Simulation summary

- Ga<sub>3</sub>AlP<sub>3</sub>As in Pmm2, #25, neutral point defect v<sub>Al</sub> (next to 2 As and 2 P), 32-atom supercell, referenced to the pure elements: r2SCAN meta-GGA energy of formation 4.76 eV
- super-Cmcm InSb, point defect Se<sub>Sb</sub> (6-fold site), 1/12 substitution: PET-OMat-S (machine-learned potential) ΔE<sub>sub</sub> -0.89 eV
- In3AgGa4S8 in P4/m: r2SCAN meta-GGA median ħω of optical transitions 3.938 eV, InGaS<sub>2</sub>–AgGaS<sub>2</sub> mixing energy (I4/mcm endmembers as reference) 23.62 meV per atom
- magnesium cadmium zinc sulfide Mg<sub>2</sub>CdZnS<sub>4</sub> in I-42m, #121, point defect Ag<sub>Cd</sub>, 1/5 substitution: HSE06 hybrid DFT ΔE<sub>sub</sub> 2.55 eV
- Heusler MnPd<sub>2</sub>Sn, (110) face, slab thickness = 8.9 Å: r2SCAN+rVV10 surface energy 1.36 J/m^2
- Ca-Pd-Au-Ga compound CaPdAuGa<sub>2</sub> in P4/nmm, #129: HISS calculated electronic band gap 0.00 eV
- HfPdSi in P-62m: GGA-PBEsol mean atomic volume 15.8 Å3/atom; vs measured: HfPdSi (Pnma): volume 16.05 Å³/atom (diffraction)
- Co-Ni-Cu compound Co<sub>3</sub>Ni<sub>3</sub>Cu<sub>4</sub> in P3m1, #156: DFT-LDA (remark: doubtful: it includes the strain energy of another functional's geometry) formation energy 0.04 eV atom⁻¹